When ordered Zr0.5Ti0.5SnS4 in #10 is calculated with PBE+D3(BJ), the cell length a is 6.328 Å, the lattice parameter b is 3.585 Å, the lattice parameter c is 11.30 Å, the mass per unit volume is 4.102 g/cc, the average distance from each atom to its closest neighbor is 2.512 Å and the ∠(a, c) of the conventional cell is 91.60 deg.
When Al2Ga4SbPAs4 in #5 (+2% biaxial strain in the (001) plane) is calculated with GGA-PBEsol, the cell length a is 5.827 Å, the lattice parameter b is 17.42 Å, the lattice parameter c is 5.605 Å, the mass per unit volume is 4.585 g/cc, the average distance from each atom to its closest neighbor is 2.462 Å and the d_min(Ga–first shell) is 2.421 Å.
When Pb6S5Se in C2/m (at 2 GPa) is calculated with r2SCAN meta-GGA, the cell length a is 18.32 Å, the lattice parameter b is 4.203 Å, the lattice parameter c is 8.407 Å, the mass per unit volume is 7.814 g/cc, the average distance from each atom to its closest neighbor is 2.946 Å and the d_min(Pb–first shell) is 2.930 Å.
When ordered Mg0.25Cd0.75S0.5Se0.5 in #8 (-1% biaxial strain in the (001) plane) is calculated with GGA-PBEsol, the cell length a is 13.76 Å, the lattice parameter b is 4.145 Å, the lattice parameter c is 7.304 Å, the mass per unit volume is 4.714 g/cc, the average distance from each atom to its closest neighbor is 2.523 Å and the d_min(S–first shell) is 2.478 Å.
We ran GGA-PBEsol on ordered Ge0.25Si0.75 in #187 (+0.75% biaxial strain in the (11-20) plane) and found that its cell length a is 3.890 Å, its lattice parameter c is 12.88 Å, its mass per unit volume is 3.104 g/cc, its average distance from each atom to its closest neighbor is 2.376 Å, its d_min(Si–first shell) is 2.371 Å and its maximum distance from Si to its first-shell neighbors is 2.432 Å.
We ran PBE+D3(BJ) on BiSb5Te6 in #156 (+2.4% biaxial strain in the (0001) plane) and found that its cell length a is 4.421 Å, its lattice parameter c is 22.83 Å, its mass per unit volume is 6.804 g/cc, its average distance from each atom to its closest neighbor is 3.055 Å, its d_min(Te–first shell) is 3.034 Å and its maximum distance from Te to its first-shell neighbors is 3.410 Å.
When In2Al4N5Sb in P3m1 (+2% biaxial strain in the (0001) plane) is calculated with rev-vdW-DF2, the cell length a is 3.270 Å, the lattice parameter c is 19.52 Å, the mass per unit volume is 4.865 g/cc, the average distance from each atom to its closest neighbor is 2.041 Å, the d_min(Sb–first shell) is 2.772 Å and the maximum distance from Sb to its first-shell neighbors is 2.772 Å.
When ordered Sc0.8Al0.2N in #166 (+1.2% biaxial strain in the (0001) plane) is calculated with GGA-PBEsol, the cell length a is 3.146 Å, the lattice parameter c is 37.71 Å, the mass per unit volume is 4.269 g/cc, the average distance from each atom to its closest neighbor is 2.200 Å, the d_min(Sc–first shell) is 2.225 Å and the maximum distance from Sc to its first-shell neighbors is 2.230 Å.
When PbSnSi4Ge6 in #6 (-1.5% biaxial strain in the (010) plane) is calculated with r2SCAN meta-GGA, the cell length a is 5.692 Å, the lattice parameter b is 4.105 Å, the lattice parameter c is 12.01 Å, the mass per unit volume is 5.173 g/cc, the average distance from each atom to its closest neighbor is 2.403 Å and the d_min(Ge–first shell) is 2.376 Å.
When L10 NiFe in #123 (+2% biaxial strain in the (001) plane) is calculated with GGA-PBEsol, the cell length a is 2.523 Å, the lattice parameter c is 3.455 Å, the mass per unit volume is 8.649 g/cc, the average distance from each atom to its closest neighbor is 2.483 Å, the d_min(Fe–first shell) is 2.483 Å and the maximum distance from Fe to its first-shell neighbors is 2.523 Å. When unstrained NiFe (P4/mmm) is measured, a = 2.533, c = 3.582 Å (diffraction). When unstrained NiFe (tetrataenite, P4/mmm) is measured, the density is 8.28 g/cm³.
When ordered Hf0.25Zr0.75O2 in #111 is calculated with GGA-PBE, the cell length a is 5.111 Å, the lattice parameter c is 5.267 Å, the mass per unit volume is 7.000 g/cc and the average distance from each atom to its closest neighbor is 2.071 Å.
When Cr6Zn6B in Fd-3m is calculated with GGA-PBE, the cell length a is 11.17 Å.
When VTaS5 in #107 is calculated with GGA-PBEsol, the cell length a is 6.250 Å, the lattice parameter c is 11.08 Å, the mass per unit volume is 3.010 g/cc, the average distance from each atom to its closest neighbor is 2.210 Å, the d_min(V–first shell) is 2.161 Å and the maximum distance from V to its first-shell neighbors is 2.226 Å.
We ran GGA-PBE on Ge3N2P2 in #6 (+2% biaxial strain in the (001) plane) and found that its cell length a is 8.046 Å, its lattice parameter b is 3.338 Å, its lattice parameter c is 9.107 Å, its mass per unit volume is 4.355 g/cc, its average distance from each atom to its closest neighbor is 2.045 Å and its d_min(P–first shell) is 2.269 Å.
When Sr2HfNbO6 in P4/mmm (+0.75% uniaxial strain along [001]) is calculated with GGA-PBE, the cell length a is 5.792 Å, the lattice parameter c is 4.130 Å, the mass per unit volume is 6.504 g/cc, the average distance from each atom to its closest neighbor is 2.211 Å, the d_min(Sr–first shell) is 2.896 Å and the maximum distance from Sr to its first-shell neighbors is 2.908 Å.
We ran GGA-PBE on NiCo2RuSi8 in #12 (+1% biaxial strain in the (010) plane) and found that its cell length a is 12.99 Å, its lattice parameter b is 3.780 Å, its lattice parameter c is 6.750 Å, its mass per unit volume is 5.108 g/cc, its average distance from each atom to its closest neighbor is 2.332 Å and its d_min(Ru–first shell) is 2.431 Å.